ScZrGe2 (I41md) was studied in r2SCAN+rVV10, where its total magnetic moment per atom equals 0.00 μB per atom.

cubic Ra(NO₃)₂(100) surface (Pa3̄) was studied in r2SCAN+rVV10, where its surface energy γ equals 0.34 J/m².

trigonal Ta₆V₁₃WS₃₈ (P3̄) was studied in r2SCAN (remark: the magnetic order is undecided), where its largest local moment equals 1.49 μ_B, its saturation magnetic polarisation Js equals 0.00 T and its magnitude of the spin polarization at the Fermi level equals 0.00 %.

zircon-type YVO₄ was studied in r2SCAN, where its mass density equals 4.24 g/cc, its formation energy ΔEcp relative to the most competing phases equals -200 meV atom⁻¹ and its E_coh equals 6.65 eV atom⁻¹. Experimentally, it has a density of 4.22 g/cm³ (298 K).

Within HSE06, tetragonal Sc₃AsS₃ (P4₁) is found to have a calculated direct band gap of 0.94 eV and a calculated fundamental gap including spin–orbit effects of 0.88 eV.

orthorhombic Sn₂(BF₄)F₃ (Pnma) was studied in r2SCAN, where its ion-clamped dielectric constant (r²SCAN) equals 2.67.

K3NaIr8Zn4Ge8 (P4mm) was studied in r2SCAN, where its bulk modulus K equals 35 GPa.

Hg10GeTcSe4S8 (P1) was studied in r2SCAN+rVV10, where its volume equals 26.1 Å³ per atom.

trigonal Ag₂Ta₆N₅ (P3̄m1) was studied in LDA, where its volume equals 11.9 Å³ per atom.

Within r2SCAN, rhombohedral Ag₈Ir₈O₂₇ (R3m) (remark: the magnetic order is undecided) is found to have a largest local moment of 0.15 μ_B, a saturation magnetic polarisation Js of 0.03 T, a magnitude of the spin polarization at the Fermi level of 23 % and an energy of the lowest non-ferromagnetic order relative to the ferromagnetic state of 0.0 meV per magnetic atom.

Within r2SCANh, orthorhombic La₂Ga₄O₉ (Pbam) is found to have a calculated energy gap of 4.37 eV.

Nb3Au (P4/nmm) was studied in r2SCAN, where its volume equals 17.9 Å³ per atom. Experimentally, Nb3Au (Pm-3n) has a volume of 17.73 Å³/atom (diffraction).

Within r2SCAN, orthorhombic ZrAuCd (Pnma) is found to have a volume of 20.2 Å³ per atom.

Within r2SCAN, hexagonal Y₃Au₇Sn₃ (P6₃/m) is found to have a volume of 21.3 Å³ per atom. Experiment gives it a volume of 20.77 Å³/atom (293 K, diffraction).

Within HSE06, triclinic K₈Sr₈Sn₈HCl₃₉ (P1) is found to have a calculated energy gap of 3.62 eV.

orthorhombic Ba₂Bi₂O₅ (Pbam) was studied in r2SCAN, where its total magnetic moment per atom equals 0.00 μB per atom.